Formula; Space group; System; Functional; Remark; Volume per atom [A^3/atom]; experimental value
PtCu5Al4; P3m1; -; r²SCAN; -; 13.5; -
TaTiMn; Imma; -; SevenNet-l3i5 (machine-learned potential); -; 15.0; -
C2H8ClN5O; P-1, #2; pressurized to 2 GPa; HSE06+D3; -; 8.6; C2H8ClN5O (P-1) at ambient pressure: volume 9.67 Å³/atom (120 K, diffraction)
Sc2W2BC2; P1; +1.6% biaxial strain in the (001) plane; r²SCAN; -; 13.7; -
MoAlO2; R-3m; at 12 GPa; r²SCAN; -; 10.5; -
BaIn2O4; R-3m; -; PET-OMAD-S+D3(BJ) (machine-learned potential); -; 16.7; BaIn2O4 (P21/c): volume 14.68 Å³/atom (diffraction)
Pt4In; Imma; -; r²SCAN; -; 16.3; -
C4H5N3O2; P1, #1; pressurized to 8 GPa; r2SCAN+D3(BJ); -; 7.3; C4H5N3O2 (P1) at ambient pressure: volume 9.69 Å³/atom (105 K, diffraction)
Mg2SiSe4; P-3m1; -; HSE; -; 23.3; -
NbAl8; I4/mmm, #139; -; optB86b-vdW; -; 16.4; -
Cu2CdGeSeS3; Cm; Cm order with 50% unlike pairs; r²SCAN; -; 20.6; -
CuAg5As2S8; C2, #5; pressurized to 2 GPa; HSE; -; 21.4; -
helium; Fm-3m, #225; -; rVV10; doubtful: two programs disagree under rVV10; 16.9; -
CoPtNi2Ag4; I4mm, #107; -; GGA-PBEsol; -; 14.1; -
L12 VPd3; -; -; r²SCAN; -; 14.6; VPd3 (I4/mmm): volume 14.34 Å³/atom (diffraction)
Sr2PbO2S2; C2/m, #12; -; MACE-MPA-0 (machine-learned potential); -; 21.8; -
B5PAs3Sb; R3m; +2% biaxial strain in the (10-10) plane; MACE-MPA-0 (machine-learned potential); -; 14.7; -
CuZn7; Fm-3m, #225; -; r²SCAN; -; 13.7; -
ordered CaSi0.25Ge0.75; Cm, #8; -; HSE; -; 24.6; -
GeSi6C; Amm2, #38; uniaxial strain ε = +1.5% along [001]; r²SCAN; -; 17.8; -
Lu2SSe2; Imm2, #44; -; SevenNet-l3i5 (machine-learned potential); -; 26.9; -
Ni3Pt4Cu; P4/mmm; at 5 GPa; EAM (force field); -; 12.4; -
Bi3Se4; R-3m, #166; (0001) biaxial strain, ε = -2%; rev-vdW-DF2; -; 28.9; unstrained Bi3Se4 (R-3m): volume 29.67 Å³/atom (diffraction)
Cu3Au-type TiPt3; -; uniaxial strain ε = +1% along [001]; HSE; -; 15.0; unstrained TiPt3 (Pm-3m): volume 14.80 Å³/atom (diffraction)